{"formula": "Sc2SbO2", "sg": "I4/mmm", "case": "(103) surface", "xc": "DFT (r2SCAN)", "vacuum work function [eV]": 3.97}
{"formula": "orthorhombic ScWB4", "sg": "Pbam", "case": "temperature: 600, bands: hse06", "xc": "Boltzmann transport at a constant relaxation time (r2SCAN's bands fitted to HSE06's, with spin-orbit coupling)", "S (undoped, T = 600 K) [μV/K]": 6}
{"formula": "rock-salt ScN", "sg": "Fm-3m", "xc": "r2SCANh", "theoretical VBM–CBM gap [eV]": 0.91, "observed": "band gap 0.9 eV"}
{"formula": "orthorhombic Li3Mn3Sn2", "sg": "Cmmm", "case": "(110)-oriented surface", "xc": "DFT (r2SCAN)", "surface energy σ [J/m²]": 0.87}
{"formula": "CoNi6Cu", "sg": "P4/mmm", "xc": "DFT (r2SCAN)", "ΔEf [eV per atom]": 0.02}
{"formula": "tetragonal BaWS4", "sg": "I41/a", "case": "gap: G0W0, wavelength: 589, thickness: 500", "xc": "r2SCAN with independent particles and G0W0's gap, at long wavelengths", "independent-particle refractive index in the long-wavelength limit": 2.36, "IPA birefringence Δn(0) in the static limit": 0.033}
{"formula": "cubic Sc2N4Te", "sg": "Fd-3m", "xc": "DFT (r2SCAN)", "K0 [GPa]": 190}
{"formula": "tetragonal scheelite BiVO4", "sg": "I41/a", "xc": "DFT (r2SCAN)", "net magnetization [μB/atom]": 0.00}
{"formula": "RbNaAl2(CN2)4", "sg": "P21212", "xc": "DFT (r2SCAN)", "crystal density [g/cm^3]": 2.76, "decomposition energy ΔEd (compound minus competing phases) [meV/atom]": 40, "atomisation energy per atom [eV per atom]": 5.43}
{"formula": "rhombohedral CaTaN2", "sg": "R-3m", "xc": "DFT (r2SCAN)", "K0 [GPa]": 215}
{"formula": "orthorhombic HfTa2N", "sg": "Immm", "xc": "r2SCAN, with independent particles", "extinction coefficient k of the film at 248 nm": 2.06, "n_film(248 nm)": 2.04}
{"formula": "tetragonal Be2SiTe4", "sg": "I-4", "xc": "r2SCAN+rVV10", "G-modulus [GPa]": 33, "modulus of elasticity [GPa]": 79}
{"formula": "monoclinic Tl2LuSc5Te10", "sg": "Pm", "xc": "hybrid DFT (HSE06)", "ΔEf [eV per atom]": -1.30}
{"formula": "WC-type VN", "xc": "DFT (r2SCAN)", "ΔEf [eV per atom]": -1.36, "observed": "VN (Fm-3m): formation enthalpy -1.126 eV/atom (298 K)"}
{"formula": "tetragonal CsAg4GaSnAs4Se12", "sg": "I-4", "xc": "r2SCAN+rVV10", "volume [Å3/atom]": 27.5}
{"formula": "rhombohedral NaSnBr3", "sg": "R3c", "xc": "r2SCAN+rVV10", "lowest optical phonon frequency at Γ [cm⁻¹]": 33, "maximum phonon frequency ω_max at Γ (with NAC) [cm⁻¹]": 196, "average polar-mode frequency ⟨ω⟩ [cm⁻¹]": 58}
{"formula": "monoclinic Y2WO6", "xc": "r2SCAN+rVV10", "volume [Å3/atom]": 12.3, "observed": "Y2WO6 (P212121): volume 13.01 Å³/atom (diffraction)"}
{"formula": "AgZn2Al", "sg": "R-3m", "xc": "DFT-PBEsol", "theoretical VBM–CBM gap [eV]": 0.00}
{"formula": "orthorhombic ZnGaAsS", "sg": "Pmm2", "xc": "DFT (r2SCAN)", "volume [Å3/atom]": 21.4}
{"formula": "Cs7Lu3Ga4HfO16", "sg": "P-4", "case": "(100) surface", "xc": "DFT (r2SCAN)", "remark": "perhaps lowered by a distortion", "surface energy σ [J/m²]": 1.37}
{"formula": "Pd3SeS2", "sg": "P42/mmc", "case": "(103) surface", "xc": "r2SCAN+rVV10", "surface energy σ [J/m²]": 0.83}
{"formula": "Zn3MoN4", "sg": "Pmn21", "case": "(230) surface", "xc": "DFT (r2SCAN)", "surface energy σ [J/m²]": 1.06}
{"formula": "HfPo", "sg": "P4/nmm", "xc": "r2SCAN+D4", "crystal density [g/cm^3]": 11.58, "decomposition energy ΔEd (compound minus competing phases) [meV/atom]": 19, "DOS at EF [per eV per atom]": 0.80}
{"formula": "orthorhombic Sc3SbTe2", "sg": "Immm", "xc": "r2SCAN+rVV10", "K0 [GPa]": 69}